First-principles data

When Sc2Al3GaN6 in P4mm is calculated with PBE, the calculated smallest direct gap is 0.740 eV. When Li2BiNbO6 in R3 is calculated with r2SCAN, the calculated smallest direct gap is 2.148 eV. When GeTiO4 in Cmmm is calculated with r2SCAN0, the calculated smallest direct gap is 3.921 eV. When cubic SrTiO$_{3}$ is calculated with r2SCAN0, the calculated smallest direct gap is 4.875 eV. Measurements on it find a smallest direct gap of 3.74 eV (photoelectrolysis quantum efficiency). We ran PBE on Pb$_{2}$TeO$_{5}$ in C2/m, no. 12 and found that its calculated smallest direct gap is 1.482 eV. When Ge is calculated with r2SCAN, the calculated smallest direct gap is 0.358 eV. When AuInO$_{2}$ in R$\bar{3}$m, no. 166 (uniaxial ε_[11$\bar{2}$0] = -3%, ε$_{⊥}$ = 0) is calculated with r2SCAN, the calculated smallest direct gap is 1.408 eV. When CsBrF$_{6}$ in R$\bar{3}$, no. 148 (under uniaxial strain of -2.25% in the [0001] direction) is calculated with PBE+D3(BJ), the calculated smallest direct gap is 3.974 eV. When pyrochlore In$_{2}$Ge$_{2}$O$_{7}$ (P = 4.5 GPa) is calculated with RPBE, the calculated smallest direct gap is 1.267 eV. In the lab, In2Ge2O7 (C2/m) at ambient pressure shows a band gap of 4.43 eV. We ran GLLB-SC on anatase TiO$_{2}$ in I4$_{1}$/amd, no. 141 and found that its calculated smallest direct gap is 4.575 eV. In the lab, it shows a smallest direct gap of 3.5 eV (anatase). We ran PBEsol on Li$_{2}$HOI in Pnma, no. 62 and found that its calculated smallest direct gap is 4.246 eV. We ran r2SCAN on wurtzite BP in P6$_{3}$mc, no. 186 and found that its calculated smallest direct gap is 2.900 eV. Experimentally, BP (F-43m) has a smallest direct gap of 4.25 eV (film, photo- and electroreflectance). When NaCl-type CsBr is calculated with PBEsol, the calculated smallest direct gap is 4.319 eV. Experimentally, CsBr (Pm-3m) has a band gap of 7.3 eV. We ran r2SCAN+D3(BJ) on spinel CdIn2O4 in Fd-3m and found that its calculated smallest direct gap is 1.449 eV. We ran HSE06@PBE on Ag$_{2}$Al$_{2}$SeS$_{3}$ in C2, no. 5 (under biaxial strain of +3% in the (001) plane, other dimensions fixed) and found that its calculated smallest direct gap is 2.631 eV. We ran HSE06 on La3NbO7 in Cmcm and found that its calculated smallest direct gap is 4.391 eV. We ran HSE06@PBE on β-Si3N4 in P63/m (+3% shear strain between [11-20] and [1-100]) and found that its calculated smallest direct gap is 6.029 eV. As measured, unstrained Si3N4 (c (cubic), Fd-3m) has a band gap of 4.8 eV. When Cd$_{2}$SeTe in R3m, no. 160 (keeping the Hg$_{2}$SeTe lattice) is calculated with HSEsol, the calculated smallest direct gap is 0.816 eV. When Hf2SnSiO8 in I-4m2 (+2% biaxial strain in the (001) plane) is calculated with PBE0@PBE, the calculated smallest direct gap is 6.046 eV. When Ba$_{3}$CdTa$_{2}$O$_{9}$ in P$\bar{3}$m1, no. 164 (+1.5% (0001) biaxial strain) is calculated with PBE, the calculated smallest direct gap is 3.502 eV. We ran PBEsol on Zn$_{8}$S$_{7}$Se in P3m1, no. 156 (+1.5% (0001) biaxial strain) and found that its calculated smallest direct gap is 1.615 eV. When 2H-CuGaO2 in P63/mmc is calculated with HSEsol, the calculated smallest direct gap is 3.770 eV. Experimentally, CuGaO2 (Pna21) has a band gap of 1.47 eV (powder, diffuse reflectance absorption edge). When monoclinic HfO$_{2}$ in P2$_{1}$/c, no. 14 (-1.2% (001) biaxial strain) is calculated with HSE06@PBE, the calculated smallest direct gap is 6.039 eV. In the lab, unstrained HfO2 (monoclinic, P21/c) shows a smallest direct gap of 5.61 eV (powder, 300 K, diffuse reflectance). We ran PBE0@PBE on a 2D slab of MoSe$_{2}$ and found that its calculated smallest direct gap is 2.738 eV.